DFT results

## ferroelectric lithium metatantalate in R3c, Sc_Ta defect, 1 of 14 replaced
HSE06 hybrid DFT results
unit cell dimension a: 5.138 Å
cell parameter along the c axis: 13.91 Å
avg. dopant–NN distance (6 neighbors): 2.070 Å
relative change in volume per atom: 0.855 %

## brownmillerite-type C2A
DFT (PBEsol) results
unit cell dimension a: 14.33 Å
unit-cell parameter b: 5.402 Å
cell parameter along the c axis: 5.223 Å
measured: a = 14.469 Å (powder, Rietveld refinement, on the paper's own axes)

## HfNAt in Pmmn
HSE06+D3 results
unit cell dimension a: 3.730 Å
unit-cell parameter b: 4.079 Å
cell parameter along the c axis: 9.848 Å
density ρ: 8.919 g/cm^3
average nearest-neighbor distance: 2.419 Å
average spacing between adjacent layers: 9.848 Å

## Mn-Fe compound MnFe3 in P4/mmm
DFT (PBEsol) results
unit cell dimension a: 2.766 Å
cell parameter along the c axis: 5.622 Å
density ρ: 8.586 g/cm^3
average nearest-neighbor distance: 2.406 Å
minimum interatomic distance: 2.403 Å

## Ag-Sc-Bi compound Ag3ScBi2 in C2/m
DFT (PBEsol) results
unit cell dimension a: 8.036 Å
cell parameter along the c axis: 7.044 Å
density ρ: 9.937 g/cm^3
average nearest-neighbor distance: 2.897 Å
mean interatomic distance between silver and its 7 nearest neighbouring atoms: 2.903 Å

## LaGa2Ge2 in P-3m1
r2SCAN meta-GGA results
unit cell dimension a: 4.396 Å
cell parameter along the c axis: 6.812 Å
density ρ: 6.170 g/cm^3
average nearest-neighbor distance: 2.667 Å
minimum interatomic distance: 2.545 Å

## CuGe3As4 in Pmn21, Ga_As defect (site 1 of 3), 1 of 16 replaced
r2SCAN meta-GGA results
remark: doubtful: the k-mesh, or the interpolation on it, may be too coarse
unit cell dimension a: 7.987 Å
unit-cell parameter b: 6.857 Å
cell parameter along the c axis: 6.587 Å

## Ca2Mg3Zn in R-3m, In substituting for Zn, 1 in 4
r2SCAN meta-GGA results
unit cell dimension a: 6.069 Å
cell parameter along the c axis: 14.80 Å
avg. dopant–NN distance (6 neighbors): 3.095 Å
relative change in volume per atom: 1.309 %

## LiSr2SiO4F in P21/m, Pt_Li defect, 1 of 4 replaced
HSE06 hybrid DFT results
unit cell dimension a: 6.747 Å
unit-cell parameter b: 5.480 Å
cell parameter along the c axis: 7.105 Å
avg. dopant–NN distance (5 neighbors): 2.422 Å
relative change in volume per atom: 6.680 %

## Hf2O (hafnium oxide) in Pnnm
r2SCAN meta-GGA results
unit cell dimension a: 5.074 Å
unit-cell parameter b: 5.701 Å
cell parameter along the c axis: 3.160 Å

## ordered ScTe0.5Se0.5 in P63/mmc, I_Te defect, 1 of 8 replaced
r2SCAN meta-GGA results
unit cell dimension a: 3.968 Å
cell parameter along the c axis: 13.31 Å
avg. dopant–NN distance (6 neighbors): 3.092 Å
relative change in volume per atom: 0.466 %

## Ti-Ru-Cu compound Ti4Ru3Cu in Pmmm, Ta_Ti defect (next to 4 Cu and 4 Ru), 1 of 16 replaced
r2SCAN meta-GGA results
unit cell dimension a: 3.074 Å
unit-cell parameter b: 4.330 Å
cell parameter along the c axis: 8.679 Å
avg. dopant–NN distance (8 neighbors): 2.693 Å
relative change in volume per atom: 0.478 %

## δ-Pd2Al3 in P-3m1, Tl_Al defect (11-fold site), 1 of 27 replaced
r2SCAN meta-GGA results
unit cell dimension a: 4.230 Å
cell parameter along the c axis: 5.195 Å
avg. dopant–NN distance (11 neighbors): 2.901 Å
relative change in volume per atom: 1.251 %

## Y-Sc compound Y3Sc7, (100) surface slab, slab thickness ca. 8 Å, Miller indices {110} referred to the underlying cubic lattice
DFT (PBEsol) results
unit cell dimension a: 4.685 Å
unit-cell parameter b: 6.623 Å
average nearest-neighbor distance: 3.212 Å
separation of the outermost nuclei along the surface normal: 6.558 Å

## Ca2Cu4AlGe3 (calcium copper aluminum germanide) in C222
r2SCAN meta-GGA results
unit cell dimension a: 5.711 Å
unit-cell parameter b: 5.715 Å
cell parameter along the c axis: 10.47 Å

## Ti-Fe-Ga compound Ti3Fe2Ga in P4/mmm
r2SCAN meta-GGA results
unit cell dimension a: 2.937 Å
cell parameter along the c axis: 9.490 Å
density ρ: 6.595 g/cm^3
average nearest-neighbor distance: 2.579 Å
minimum interatomic distance: 2.544 Å

## Y-Cu-Ga compound Y3Cu2Ga9 in C2/m, Ge_Ga defect (6-fold site), 1 of 18 replaced
r2SCAN meta-GGA results
remark: doubtful: the cells may differ in a second way, such as a distortion that only some of them made, so their differences needn't come from the stated change
unit cell dimension a: 12.88 Å
unit-cell parameter b: 9.962 Å
cell parameter along the c axis: 4.136 Å
avg. dopant–NN distance (6 neighbors): 2.702 Å
relative change in volume per atom: 0.809 %

## Be-Nb compound Be2Nb3 in P4/mbm
r2SCAN meta-GGA results
unit cell dimension a: 6.507 Å
cell parameter along the c axis: 3.363 Å
measured: a = 6.49, c = 3.35 Å (D5a)

## CsNa2F3 (cesium sodium fluoride) in Immm, O_F defect (6-fold site), 1 of 15 replaced
DFT (PBEsol) results
unit cell dimension a: 3.872 Å
unit-cell parameter b: 4.564 Å
cell parameter along the c axis: 11.78 Å
avg. dopant–NN distance (2 neighbors): 2.319 Å
relative change in volume per atom: 0.383 %

## B5SbAs4 in R3m
r2SCAN meta-GGA results
unit cell dimension a: 3.455 Å
cell parameter along the c axis: 42.35 Å
density ρ: 5.410 g/cm^3
average nearest-neighbor distance: 2.082 Å
minimum interatomic distance: 2.048 Å

## MgPbSe2 (magnesium lead selenide) in R3m
r2SCAN meta-GGA results
unit cell dimension a: 4.031 Å
cell parameter along the c axis: 21.28 Å

## InPS3Se in P1, Te_S defect (site 2 of 3), 1 of 18 replaced
HSE06 hybrid DFT results
unit cell dimension a: 5.849 Å
unit-cell parameter b: 5.997 Å
cell parameter along the c axis: 6.198 Å
d_avg (doped site to nearest atom): 2.433 Å
relative change in volume per atom: 2.084 %

## Zr-Ir-Co-Zn compound ZrIrCoZn in F-43m, Fe_Ir defect, 1 of 8 replaced
r2SCAN meta-GGA results
remark: doubtful: a missing or small moment may come from starting with too little spin, or none
unit cell dimension a: 6.151 Å
avg. dopant–NN distance (8 neighbors): 2.604 Å
relative change in volume per atom: -1.070 %

## Mg-Hf-In compound Mg2HfIn in P4/mmm
r2SCAN meta-GGA results
unit cell dimension a: 4.321 Å
cell parameter along the c axis: 4.505 Å

## Mg7Al in I4/mmm
r2SCAN meta-GGA results
unit cell dimension a: 4.419 Å
cell parameter along the c axis: 17.73 Å

## Y2MnNi4P3 (yttrium manganese nickel phosphide) in P-4m2, Re_Mn defect, 1 of 4 replaced
r2SCAN meta-GGA results
unit cell dimension a: 3.856 Å
cell parameter along the c axis: 9.680 Å
avg. dopant–NN distance (4 neighbors): 2.334 Å
relative change in volume per atom: 0.229 %

## gurimite (barium orthovanadate), Rb_Ba defect (6-fold site), 1 of 6 replaced
r2SCAN meta-GGA results
unit cell dimension a: 5.815 Å
cell parameter along the c axis: 21.47 Å
avg. dopant–NN distance (6 neighbors): 2.877 Å
relative change in volume per atom: 1.466 %

## TiMo3Al12 in Cm, W substituting for Mo (site 1 of 3), 1 in 6
r2SCAN meta-GGA results
unit cell dimension a: 16.51 Å
unit-cell parameter b: 3.597 Å
cell parameter along the c axis: 8.381 Å
avg. dopant–NN distance (11 neighbors): 2.760 Å
relative change in volume per atom: -0.035 %

## WSi5C5N in P1, middle pair
r2SCAN meta-GGA results
unit cell dimension a: 6.245 Å
unit-cell parameter b: 6.245 Å
cell parameter along the c axis: 6.927 Å
d_min(N–N): 3.496 Å

## wurtzite-stannite MgCu2SiS4, Na_Mg defect, 1 of 4 replaced
r2SCAN meta-GGA results
unit cell dimension a: 7.619 Å
unit-cell parameter b: 6.403 Å
cell parameter along the c axis: 6.191 Å
avg. dopant–NN distance (4 neighbors): 2.634 Å
relative change in volume per atom: 1.322 %

## Pt6In8Si (platinum indium silicide) in R-3
r2SCAN meta-GGA results
unit cell dimension a: 7.736 Å
cell parameter along the c axis: 16.94 Å
density ρ: 12.01 g/cm^3
average nearest-neighbor distance: 2.651 Å
mean interatomic distance between indium and its 11 nearest neighbouring atoms: 3.010 Å

## scandium(II) oxide in P63/mmc
r2SCAN meta-GGA results
unit cell dimension a: 3.107 Å
cell parameter along the c axis: 5.342 Å